AuAlZr2O6 [Pmm2], pressurized to 5 GPa | MACE-MPA-0 (machine-learned potential) | average volume per atom 13.4 Å^3/atom
ordered Hf0.5Zr0.5N [P-6m2], (0001) plane strained biaxially by -0.8% | LDA | average volume per atom 11.2 Å^3/atom
SrRuO3 [Cmcm] | PET-OMAD-S (machine-learned potential) | average volume per atom 11.8 Å^3/atom [expt.: SrRuO3 (Pnma): volume = 12.08 Å³/atom (diffraction)]
CoZnO2 [P3m1], P3m1 order with 33% unlike pairs | HSE06 | maximum local spin moment 2.671 μ_B
Y2ZnSe4 [P3m1], pressurized to 1.5 GPa | MS2 | calculated E_g (direct) 0.690 eV
Ga2AlPAs2 [P3m1], (11-20) plane strained biaxially by -1.5% | PBEsol | electron band mass 0.35 mₑ
InAlB2N4 [P3m1] | PBEsol | electron band mass 0.48 mₑ
HfSnO4 [P2/c] | PBE | electron band mass 0.47 mₑ
GaZrTaO6 [P42nm], pressurized to 7.5 GPa | PBE | a 4.706 Å | c 9.300 Å | mass per unit volume 7.060 g/cm³ | average nearest-neighbor distance ⟨d_NN⟩ 1.994 Å | mean distance d_avg of the 6 nearest atoms from the Zr site 2.088 Å
half-Heusler ScNiBi | r2SCAN | average volume per atom 20.1 Å^3/atom
AlB3N4 [Imm2], pressurized to 4.5 GPa | PBE+D3(BJ) | average volume per atom 8.9 Å^3/atom
HfSiC2 [R3m] | TPSS | formation energy -0.11 eV atom⁻¹
Pr2O3 [P-3m1] | WC | magnetic moment 0.80 μB per atom
HfNbN2 [P-6m2], +0.5% biaxial strain in the (0001) plane | TPSS | density of states within about 0.2 eV of the Fermi energy 0.361 states/eV per atom | ⟨v_F⟩ 4.467 10⁵ m/s
B3 ZnO, [111] axis strained uniaxially by -1.5% | PBEsol | a 4.550 Å | mass per unit volume 5.739 g/cm³ | average nearest-neighbor distance ⟨d_NN⟩ 1.969 Å | minimum first-shell coordination distance d_min of Zn 1.969 Å | longest Zn–neighbour distance in the first coordination sphere 1.971 Å | mean ε_trans 0.465 % [expt.: unstrained ZnO (hexagonal, P63mc): density = 5.66 g/cm³; unstrained ZnO (zinc-blende, F-43m): a = 4.47 Å]
CdSiSeTe2 [R3m], (0001) plane strained biaxially by -3.6% | LDA | average volume per atom 23.9 Å^3/atom
LiFeAs [P4/nmm] | PBE | average volume per atom 14.6 Å^3/atom [expt.: volume = 14.94 Å³/atom (100 K, diffraction)]
Cs2KInI6 [Fm-3m] | PBEsol | average volume per atom 46.9 Å^3/atom
TiSi3O8 [P3m1], (10-10) plane strained biaxially by +1.5% | GLLB-SC | directionally averaged hole effective mass (harmonic mean) 1.839 mₑ
LiInSe2 [I4/mcm] | PET-OMAD-S (machine-learned potential) | formation energy -0.71 eV atom⁻¹
PbAl2 [Immm] | PET-MAD-S 1.6 (machine-learned potential) | formation energy 0.26 eV atom⁻¹
AuAg2CuIn [R3m], pressurized to 6 GPa | revTPSS (remark: doubtful) | density of states within about 0.2 eV of the Fermi energy 0.262 states/eV per atom
ordered ZnS0.5Se0.5 [R3m] | PBE | average volume per atom 21.8 Å^3/atom
MnCoPdNi [Pmm2], +1.5% biaxial strain in the (001) plane | PBEsol | average volume per atom 12.4 Å^3/atom
Ni6PbO8 [I4/m] | PBE+U | a 6.698 Å | c 9.417 Å
KAlSTe [Pmm2] | PBE | average volume per atom 32.9 Å^3/atom
anti-CdI2-type Ti2O, (0001) plane strained biaxially by -3% | PET-OMAD-S (machine-learned potential) | average volume per atom 11.5 Å^3/atom
Li4Fe3CoS8 [R-3m] | PBEsol | formation energy -0.77 eV atom⁻¹
VNb2TaO8 [Cmm2] | PET-OMat-S (machine-learned potential) | average volume per atom 12.1 Å^3/atom
LiAg3 [P63/mmc], under biaxial strain of +3% in the (0001) plane, other dimensions fixed | LDA (VWN) | DOS at the Fermi level 0.315 states/eV per atom
IrNi3Si2 [P-3m1] | SevenNet-0 (machine-learned potential) (remark: without LO-TO splitting) | top zone-centre optical mode 373 cm-1
ZrMoN2 [P-6m2], under biaxial strain of +1% in the (0001) plane, other dimensions fixed | PBEsol | average nearest-neighbor distance ⟨d_NN⟩ 2.193 Å | minimum first-shell coordination distance d_min of Zr 2.303 Å | longest Zr–neighbour distance in the first coordination sphere 2.303 Å